formula, space group, system, theory, remark, result, expt.
Ti2AlSi2Ge, C2, -, DFT-PBE, -, electronic DOS in a window of about ±0.4 eV centered on the Fermi energy 0.554 states/eV per atom, -
Si₃CGe₂, "Cm, no. 8", "N(C) (site 1 of 2), 1/6 substitution", DFT-r2SCAN, -, cell parameter a 13.56 Å; unit cell dimension b 3.682 Å; cell length c 8.528 Å; mean dopant-site bond length (CN = 4) 2.124 Å; change in average atomic volume 0.746 %, -
Cd₃S₂Se, "P3m1, no. 156", "Va(Se)[0] (site 1 of 2), 36-atom simulation cell", DFT-HSE06, -, calculated largest spacing between adjacent energy levels near the Fermi level 1.729 eV, -
2H-SiC(112̄0) slab, "P6₃mc, no. 186", "hydrogen-terminated film, 9.2 Å thick", DFT (LDA), -, CBM depth below vacuum 2.51 eV, -
CdZn2STe2, Cm, -, DFT-r2SCAN, -, cell parameter a 14.12 Å; unit cell dimension b 4.232 Å; cell length c 6.001 Å, -
Ga3AlAs4, Cm, "(010) surface, 10.2 Å film", HSE06@PBE, -, calculated minimum direct band gap 1.566 eV, "Ga0.75Al0.25As (alloy, F-43m): band gap 1.81 eV (film, 300 K, direct, reflectivity)"
Pt₂Se₃Te, -, isolated sheet, DFT-PBEsol, doubtful, valence band maximum below the vacuum level 5.46 eV, -
zinc blende GaP, "F4̄3m, no. 216", -, PET-OMat-S (machine-learned potential), -, formation energy from the elements -0.42 eV/atom, formation enthalpy -103.8 kJ/mol (from red phosphorus)
TaSiC2, P3m1, -, r2SCAN+rVV10, -, electronic DOS in a window of about ±0.4 eV centered on the Fermi energy 0.260 states/eV per atom, -
monoclinic Ga₂O₃(100) slab, -, t_film = 12.1 Å, PW91, -, CBM depth below vacuum 5.11 eV, "electron affinity 4 eV (single crystal, (100) face, photoemission spectroscopy)"
MgPbTi₂O₆, "I4mm, no. 107", -, DFT-HSE06, -, calculated E_gap 3.40 eV, -
Heusler MnNi₂Sb(110) slab, -, t_film = 6.3 Å, r2SCAN+rVV10, -, net magnetic moment μ 1.17 μB per atom, -
FeB-type LaSi, -, "Va(Si)[0], 32-atom simulation cell", DFT-PBEsol, -, electronic DOS in a window of about ±0.4 eV centered on the Fermi energy 0.876 states/eV per atom, -
HfPtSe₃Te, -, "P(Te) (next to 1 Hf and 2 Pt) in a sheet, 16.7% P substitution", DFT-PBEsol, -, thickness d from the bottommost to the topmost atom 3.711 Å; mean dopant-site bond length (CN = 3) 2.456 Å; ΔA_atom/A_atom -1.268 %, -
CoAgSn2, Pmn21, "(100) surface, 3.9 Å film", DFT-PBEsol, -, avg. NN distance rNN 2.437 Å; film thickness (nucleus to nucleus) 3.042 Å; minimum nearest-neighbour distance 2.369 Å, -
Ga₄AlAs₅, "Cm, no. 8", -, DFT (LDA), -, calculated E_gap 0.47 eV, "Al0.2Ga0.8As (alloy, F-43m): band gap 1.7 eV (film, host layers of quantum well solar cell)"
TiH2, -, "(110) film, about 8 Å thick, with Lu for the outermost Ti", DFT-r2SCAN, -, electronic DOS in a window of about ±0.2 eV centered on the Fermi energy 0.384 states/eV per atom, -
Cu3Au-type PtCu₃, -, -, WC, -, electronic DOS in a window of about ±0.4 eV centered on the Fermi energy 0.433 states/eV per atom, -
Li₃GaAl₂O₆, "C2/m, no. 12", -, DFT-PBEsol, -, K0 143 GPa, -
YScAlInN₄, "Pmm2, no. 25", -, DFT (LDA), -, average volume per atom 11.5 Å^3/atom, -
GaAlO₃, "R3̄, no. 148", "Sn(Ga), 1/8 substitution", DFT-PBE, doubtful, ΔE_sub 3.08 eV, -
HgZnSSe(112̄0) slab, "P3m1, no. 156", t_film = 8.1 Å, SevenNet-l3i5 (machine-learned potential), -, surface formation energy 0.15 J m-2, -
L12 Ni₃Pt, "Pm3̄m, no. 221", -, DFT (LDA), -, electronic DOS in a window of about ±0.4 eV centered on the Fermi energy 1.565 states/eV per atom; spin polarization around the Fermi energy -54.81 %; largest on-site spin moment 0.720 μB, -
Zr, -, "film, in (101̄1) orientation,, around 10 angstroms thick, outermost zirconium swapped out for hafnium", DFT-PBE, -, electronic DOS in a window of about ±0.2 eV centered on the Fermi energy 1.431 states/eV per atom, -